GW (G0W0 from PBE) run on wurtzite MgTe (space group P63mc) finished: computed direct gap Eg,dir = 3.742 eV [experiment: band gap = 3.49 eV (β, wurtzite, direct)]
PBE+D3(BJ) run on CdAuP3 (space group C2/m), -2% biaxial strain in the (010) plane (remark: doubtful: it includes the strain energy of another functional's geometry) finished: elastic strain energy = 7.379 meV atom⁻¹
LDA run on SnNiPF (space group P4/mmm) finished: DOS within ~0.2 eV of EF = 1.125 states/eV per atom, avg. Fermi velocity vF = 2.147 10⁵ m/s, spin polarization ratio near the Fermi energy = -80.03 %, maximum site-projected spin moment = 0.690 μ_B
PBEsol run on AlNO4 (space group P3121) finished: computed electronic band gap = 5.25 eV
PET-MAD-S 1.6 (machine-learned potential) run on NbMoCN (space group P3m1), -1.2% biaxial strain in the (0001) plane finished: cell volume per atom = 10.7 Å³/atom
r2SCAN+rVV10 run on lanthanum hexaboride (LaB6) (space group Pm-3m) finished: Hill-averaged Poisson ratio = 0.195, polycrystalline longitudinal elastic wave velocity vl = 8.806 km/s, S-wave velocity of the polycrystalline material = 5.420 km/s, ΘD (elastic) = 821.1 K [experiment: Poisson's ratio = 0.2, Debye temperature = 468 K (from resistivity below 300 K, all phonon modes considered)]
PBE run on fcc Ir (space group Fm-3m) finished: cell volume per atom = 14.5 Å³/atom [experiment: volume = 14.15 Å³/atom (diffraction)]
LDA run on titanium arsenide (TiAs) (space group P63/mmc), -1% uniaxial strain along [1-100] finished: DOS within ~0.2 eV of EF = 0.402 states/eV per atom, elastic strain energy = 0.779 meV atom⁻¹, σ (uniaxial, tension positive) = -1.567 GPa
PET-OMat-S (machine-learned potential) run on T2-Ta5B2Si finished: VRH shear modulus G = 174.0 GPa, modulus of elasticity (Hill average) = 421.9 GPa, C11 = 479.4 GPa, C12 = 111.0 GPa, C13 = 143.5 GPa, C33 = 444.9 GPa
AM05 run on BiScSeTe2, sheet, +4.8% uniaxial strain along a shortest lattice vector finished: ionization potential = 5.54 eV
r2SCAN run on copper(I) sulfide (Cu2S) (space group Pn-3m) finished: cell volume per atom = 19.7 Å³/atom [experiment: Cu2S (P43212): volume = 15.02 Å³/atom (diffraction)]
PBEsol run on MoCoSi (space group F-43m) finished: lattice parameter along the a axis = 5.491 angstrom, density ρ = 7.342 g cm⁻³, average nearest-neighbor distance = 2.377 angstrom
PBEsol run on chalcopyrite copper indium diselenide (space group I-42d), at 2 GPa finished: lattice parameter along the a axis = 5.709 angstrom, c-axis lattice parameter = 11.50 angstrom, density ρ = 5.959 g cm⁻³, average nearest-neighbor distance = 2.427 angstrom, minimum first-shell distance around Cu = 2.370 angstrom, distance from copper to the furthest atom in its first coordination sphere = 2.370 angstrom [experiment: CuInSe2 (I-42d) at ambient pressure: density = 5.65 g/cm³ (298 K); CuInSe2 (chalcopyrite, I-42d) at ambient pressure: a = 5.785, c = 11.56 Å (298 K)]
PET-OMat-S (machine-learned potential) run on ZrTaSiGe (space group Pmn21) finished: lowest q = 0 optical phonon frequency ν_opt (minus sign if imaginary) = 58.74 cm⁻¹
LDA run on SnSi3Ge4 (space group Cm) finished: cell volume per atom = 22.1 Å³/atom
PBE run on AlB2-type yttrium diboride (remark: without LO-TO splitting) finished: ω_max(Γ) = 603 cm⁻¹
HSE06 run on TiV2NbO8 (space group Pm) finished: computed electronic band gap = 0.00 eV
PBE run on orthorhombic lithium indium diselenide finished: lattice parameter along the a axis = 7.331 angstrom, lattice constant b = 8.552 angstrom, c-axis lattice parameter = 6.926 angstrom, density ρ = 4.278 g cm⁻³, average nearest-neighbor distance = 2.583 angstrom, shortest In–X distance (X any atom) = 2.619 angstrom [experiment: a = 7.195 Å (powder X-ray diffraction, on the paper's own axes), density = 4.47 g/cm³ (orthorhombic)]
MACE-MPA-0+D3(BJ) (machine-learned potential) run on Mo2SSe2Te (space group P3m1), P3m1 order with 27% unlike pairs finished: formation energy from the elements = -0.63 eV/atom
MACE-MPA-0 (machine-learned potential) run on pyrolusite (manganese dioxide), +1.2% biaxial strain in the (001) plane finished: elastic strain energy = 2.194 meV atom⁻¹, average in-plane normal stress (+ tensile, − compressive) = 2.909 GPa
vdW-DF-C09 run on WPtSe4 (space group P3m1) finished: formation energy from the elements = -0.25 eV/atom
r2SCAN+SOC run on Nb3AlC2 (space group P63/mmc) finished: cell volume per atom = 13.4 Å³/atom
PBE+D3(BJ) run on Ge2SSe3 (space group P3m1) finished: density ρ = 5.323 g cm⁻³, average nearest-neighbor distance = 2.527 angstrom, lattice parameter along the a axis = 3.551 angstrom, c-axis lattice parameter = 11.83 angstrom, average Ge-site bond length (6 nearest neighbors) = 2.534 angstrom
rev-vdW-DF2 run on rhenium ditelluride (ReTe2) (space group R3m), at 1.5 GPa finished: volume strain εV = -3.638 %
PBE run on TaWN2 (space group P3m1) finished: cell volume per atom = 12.6 Å³/atom
PBEsol run on ZrPtSi4 (space group Amm2), at 12 GPa finished: lattice parameter along the a axis = 4.052 angstrom, lattice constant b = 3.469 angstrom, c-axis lattice parameter = 12.06 angstrom, density ρ = 7.812 g cm⁻³, average nearest-neighbor distance = 2.568 angstrom, minimum first-shell distance around Zr = 2.703 angstrom
MACE-MPA-0+D3(BJ) (machine-learned potential) run on titanium dioxide (TiO2) (space group P3221) finished: cell volume per atom = 18.7 Å³/atom [experiment: TiO2 (P42/mnm): volume = 10.39 Å³/atom (300 K, diffraction)]
PET-MAD-S 1.6+D3(BJ) (machine-learned potential) run on zinc telluride (ZnTe) (space group P6222) finished: bulk modulus K = 56 GPa [experiment: ZnTe (zincblende, F-43m): bulk modulus = 51 GPa]
PBE run on CdMn2Te3 (space group P-3m1) finished: DOS within ~0.4 eV of EF = 0.290 states/eV per atom, maximum site-projected spin moment = 4.143 μ_B
PBEsol run on In5GaSb6 (space group Pm) finished: computed electronic band gap = 0.00 eV
PBEsol run on cassiterite (tin dioxide), +1.6% biaxial strain in the (001) plane, other dimensions held finished: computed direct gap Eg,dir = 0.603 eV [experiment: SnO2 (P42/mnm): band gap = 3.6 eV (n-type)]
PBE0 run on SnSi3C4 (space group P3m1), -1.5% biaxial strain in the (0001) plane finished: computed direct gap Eg,dir = 4.200 eV